| Compound | Space group | Case | Functional | Remark | Result | experimental value |
|---|---|---|---|---|---|---|
| HfTiO4 | I41md | - | HSE06 | - | computed bandgap 3.97 eV | HfTiO4 (orthorhombic, Pbcn): optical gap 3.42 eV (film, as deposited, indirect allowed transition, XPS Hf:Ti 0.48:0.52, optical absorption) |
| L10 CoFe | P4/mmm | - | HSE06 | - | electronic density of states near the Fermi level (within about 0.4 eV) 0.298 states/eV per atom; spin polarisation near the Fermi level -31.11 %; largest single-site spin moment (m_max) 3.517 μ_B | CoFe (Pm-3m): ordered moment 2.8 μB (for Fe, ordered alloy, approximate, neutron diffraction and magnetization) |
| half-Heusler IrTiSb | - | +1.2% uniaxial strain along [110] | DD-RSH-CAM | - | computed bandgap 1.52 eV | unstrained IrTiSb (F-43m): optical gap 2.4 eV (diffuse reflectance) |
| Mg3Te2Se | Immm, No. 71 | - | r2SCAN+SOC | - | computed bandgap 1.02 eV | - |
| Sr2LaNbO6 | Fm-3m | - | optB88-vdW | - | cell volume per atom 16.2 A^3/atom | - |
| ordered Zn0.75Cd0.25S0.25Se0.5Te0.25 | P1, No. 1 | - | Stillinger-Weber (force field) | - | cell volume per atom 24.7 A^3/atom | - |
| Al3Zn2IrY3 | P-62m, No. 189 | - | r²SCAN | - | crystallographic density D_x 6.181 g/cm³; mean distance to the closest neighbouring atom 2.761 Å; lattice constant a 7.042 Å; cell parameter along the c axis 4.195 Å; average distance from the Zn site to its 9 nearest neighbors 2.922 Å | - |
| ZnCsAs | C2/m, No. 12 | - | r²SCAN | - | frequency of the lowest Γ-point optical mode (negative values denote imaginary frequencies) 32.92 cm⁻¹; ⟨ε_∞⟩ 6.301; long-wavelength index of refraction (isotropic average) 2.510 | - |
| Co3Si | Pm-3m, No. 221 | +1.5% biaxial strain in the (111) plane | r²SCAN | doubtful: the run may have ended in a false, metastable or unconverged electronic or spin state | magnetic moment per atom 1.06 μB/atom | - |
| Al2ZnGeN4 | Pm, No. 6 | - | PET-MAD-S 1.6+D3(BJ) (machine-learned potential) | - | frequency of the lowest Γ-point optical mode (negative values denote imaginary frequencies) 148.3 cm⁻¹ | - |
| ordered LuBr0.5Cl0.5I2 | Pm, No. 6 | - | PET-OMat-S+D3(BJ) (machine-learned potential) | - | bulk modulus B_0 15 GPa | - |
| Co3Al2Ge | Cmmm | on the lattice of Co3Ga2Ge | r²SCAN | - | magnetic moment per atom 0.28 μB/atom | - |
| W7Ti2 | P-3m1, No. 164 | - | PBEsol+DMFT | - | largest paramagnetic-state d-shell local moment at long times 0.080 μ_B; max. instantaneous d moment 1.587 μ_B; mass enhancement m*/m 1.040 | - |
| Y4C2SbAs | P-6m2, No. 187 | - | GGA-PBEsol | - | frequency of the lowest Γ-point optical mode (negative values denote imaginary frequencies) 62.50 cm⁻¹ | - |
| SnSrLi2Te4 | I-42m, No. 121 | - | r2SCAN+D3(BJ)-ATM | doubtful | ⟨ε_∞⟩ 6.719; long-wavelength index of refraction (isotropic average) 2.592 | - |
| Bi2Ni2LaMg | P-3m1, No. 164 | - | LDA | - | electronic density of states near the Fermi level (within about 0.2 eV) 0.560 states/eV per atom | - |
| BiInK2IBr5 | P1, No. 1 | - | r²SCAN | - | total (electronic + ionic) dielectric constant 17.6 | - |
| ZnSiSb2 | I-42d, No. 122 | -0.5% biaxial strain in the (100) plane | SevenNet-0+D3(BJ) (machine-learned potential) | - | frequency of the lowest Γ-point optical mode (negative values denote imaginary frequencies) 35.48 cm⁻¹ | - |
| AgAuMg2Sr | Fmm2, No. 42 | - | rVV10 | - | electronic density of states near the Fermi level (within about 0.4 eV) 0.507 states/eV per atom | - |
| PtPd5 | Cmmm | - | HSE06 | - | cell volume per atom 14.9 A^3/atom | - |
| SrO2 | Cmcm, No. 63 | +1% biaxial strain in the (001) plane | r²SCAN | - | cell parameter along the c axis 4.874 Å; crystallographic density D_x 3.747 g/cm³; mean distance to the closest neighbouring atom 1.843 Å; shortest Sr–neighbor distance in the first coordination shell 2.531 Å; longest Sr–X distance (X = first-shell neighbor) 2.561 Å; strain perpendicular to the (001) plane -0.390 % | unstrained SrO2 (I4/mmm): density 4.78 g/cm³ |
| RhClBr2 | C2/m, No. 12 | - | rVV10 | - | cell volume per atom 25.3 A^3/atom | - |
| Al6AuAg3Sr2 | P-6m2, No. 187 | - | PET-OMAD-S (machine-learned potential) | - | polycrystalline transverse sound velocity 2.676 km/s; Debye characteristic temperature from elastic data 328.1 K | - |
| LaRh | P21/m | - | GGA-PBEsol | - | electronic density of states near the Fermi level (within about 0.4 eV) 0.511 states/eV per atom | - |
| AlMgCa | P4/nmm, No. 129 | at 2 GPa | PET-OMat-S (machine-learned potential) | - | cell volume per atom 25.0 A^3/atom | - |
| Sc2Se | P63mc, No. 186 | on the lattice of Sc2S | r²SCAN | - | electronic density of states near the Fermi level (within about 0.2 eV) 0.896 states/eV per atom | - |
| Pd2YAl | P4/mmm, No. 123 | - | r2SCAN+rVV10 | - | heat of formation -0.83 eV per atom | - |
| MgCaSrPSb | Cmc21, No. 36 | - | HSE06 | - | computed bandgap 1.52 eV | - |
| ordered Cs2CdSn0.5Si0.5 | Amm2, No. 38 | on the lattice of Cs4Zn2SnSi | SCAN | - | computed bandgap 0.48 eV | - |
| InNb3 | Pm-3n, No. 223 | at 3 GPa | r2SCAN+SOC | - | cell volume per atom 18.4 A^3/atom | InNb3 (Pm-3n) at ambient pressure: volume 18.64 Å³/atom (diffraction) |
| ordered BeSiP1.5Sb0.5 | C2, No. 5 | - | AFQMC | - | atomisation energy per atom 4.032 eV per atom | - |
| HfAg4Te3S | Cm, No. 8 | - | HSE06 | - | average distance from the Hf site to its first coordination shell 2.398 Å | - |